First-principles data

GW (G0W0@PBE) gives ScGa2N3 [P3m1] a theoretical band-gap energy of 3.0 eV.
Experiment gives unstrained La3TaO7 (orthorhombic weberite, Cmcm) a band gap of 4.6 eV. HSE06@PBE predicts that lanthanum tantalum oxide (La<sub>3</sub>TaO<sub>7</sub>) [Cmmm] ((001) in-plane biaxial strain of +0.5%) has a theoretical band-gap energy of 5.3 eV.
PBEsol predicts that ClNa<sub>3</sub>O [Pm-3m] ((111) in-plane biaxial strain of +1%) has a theoretical band-gap energy of 2.0 eV.
Experimentally, unstrained BN (phase not stated) has a band gap of 6.4 eV (300 K, indirect). GLLB-SC gives w-boron nitride (+1.6% biaxial (11-20) strain at constant perpendicular cell length) a theoretical band-gap energy of 7.7 eV.
PBEsol predicts that LaYSc2O6 [Pm] has a theoretical band-gap energy of 3.2 eV.
HSE06 gives SbOBr3 [C2/m] a theoretical band-gap energy of 0.8 eV.
PBE gives an ultrathin sheet of tungsten molybdenum sulfide (WMoS<sub>4</sub>) a theoretical band-gap energy of 1.7 eV.
When unstrained MgSiO3 (enstatite, Pbca) is measured, the band gap is 8.8 eV (300 K, normal-incidence specular reflectance). PBEsol gives high-temperature clinoenstatite (magnesium metasilicate) ((001) in-plane biaxial strain of +1.5%) a theoretical band-gap energy of 4.4 eV.
As measured, unstrained ZnO (zinc blende, F-43m) has a band gap of 3.27 eV. GW (G0W0@PBE) predicts that ZnO (zinc(II) oxide) [F-43m] ((111) in-plane biaxial strain of -1.5%) has a theoretical band-gap energy of 1.7 eV.
PBE+D3(BJ) gives tin platinum telluride (Sn<sub>2</sub>PtTe<sub>6</sub>) [P-3m1] a theoretical band-gap energy of 0.0 eV.
optB88-vdW gives vanadium hafnium tantalum selenide (VHfTaSe<sub>6</sub>) [P3m1] ((0001) in-plane biaxial strain of -1.5%) a theoretical band-gap energy of 0.0 eV.
WC predicts that the Ni-Ag-Pt compound NiAgPt<sub>2</sub> [R-3m] (keeping the NiAgCu<sub>2</sub> lattice) has a theoretical band-gap energy of 0.0 eV.
WC gives CSi<sub>7</sub> [C2/m] ((001) in-plane biaxial strain of +0.75%) a theoretical band-gap energy of 0.0 eV.
PBE predicts that Al5P3As2 [R3m] has a theoretical band-gap energy of 1.3 eV.
In experiments on Mg0.5Zn0.5O (alloy), the band gap is 4.5 eV (film, metastable solid solution). GW (G0W0@PBE) predicts that MgZnO2 [R-3m] has a theoretical band-gap energy of 4.5 eV.
PBE gives Li2ClBr [R-3m] (+1.5% shear strain between [1-100] and [0001]) a theoretical band-gap energy of 5.0 eV.
HSE06@PBE predicts that BaPbZr2O6 [P4/mmm] has a theoretical band-gap energy of 4.7 eV.
LDA gives Bi<sub>3</sub>GeInTe<sub>7</sub> [P3m1] (2 GPa) (remark: doubtful: the gap is so narrow that the bands may be crossed or inverted) a theoretical band-gap energy of 0.1 eV.
As measured, unstrained Ta2O5 (phase not stated) has a band gap of 4.0 eV (approximate). PBEsol predicts that Ta<sub>2</sub>O<sub>5</sub> (tantala) [Cmmm] ((100) in-plane biaxial strain of -1%) has a theoretical band-gap energy of 2.1 eV.
LDA gives yttrium titanium germanide (YTiGe) [P4/nmm] ((001) in-plane biaxial strain of -1.2%) a theoretical band-gap energy of 0.0 eV.
Measurements on SiC (P63mc) find a band gap of 2.86 eV (8H, indirect, exciton gap). PBE+D3 gives 8H-SiC [P63mc] a theoretical band-gap energy of 1.8 eV.
HSE03 gives ilmenite-type manganese metastannate a theoretical band-gap energy of 2.1 eV.
PBE predicts that tantalum tungsten silicide (TaW<sub>3</sub>Si<sub>8</sub>) [C2/m] ([100] axis strained by +3%, remaining dimensions unchanged) has a theoretical band-gap energy of 0.0 eV.
GLLB-SC predicts that Ge<sub>2</sub>N<sub>4</sub>Si [Cc] ((001) in-plane biaxial strain of -2.4%) has a theoretical band-gap energy of 4.6 eV.
Experimentally, WSSe (P3m1) has an optical gap of 1.89 eV (film, 1 layer, 4 K, reflectance contrast and photoluminescence). LDA gives WSSe [P-6m2] (+1.6% biaxial strain in the (0001) plane) (remark: doubtful: the gap is so narrow that the bands may be crossed or inverted) a theoretical band-gap energy of 0.0 eV.
PBEsol predicts that the Mo-Co compound MoCo [R-3m] has a theoretical band-gap energy of 0.0 eV.
PBE gives scandium aluminum nitride (ScAlN<sub>2</sub>) [P-3m1] a theoretical band-gap energy of 0.3 eV.
HSE06 predicts that B<sub>4</sub>Ga<sub>3</sub>O<sub>12</sub>Sc [R32] (keeping the YGa<sub>3</sub>B<sub>4</sub>O<sub>12</sub> lattice) has a theoretical band-gap energy of 5.5 eV.
r²SCAN predicts that KLiNb2O6 [R3m] (-0.8% biaxial strain in the (0001) plane) has a theoretical band-gap energy of 2.5 eV.
Experiment gives unstrained RbC8 (Fddd) a band gap of 0 eV (a metal, no gap). r²SCAN predicts that stage-1 rubidium graphite (+2.4% uniaxial deformation along [010]) has a theoretical band-gap energy of 0.0 eV.
In the lab, SSeSn (alloy, P-3m1) shows a band gap of 1.59 eV (nanostructure, diffuse reflectance). GW (G0W0@PBE) gives Janus SSeSn (+1.2% uniaxial deformation along [11-20]) a theoretical band-gap energy of 1.2 eV.
PBE0 predicts that Mo2SSe2Te [P3m1] (at 8 GPa) has a theoretical band-gap energy of 1.2 eV.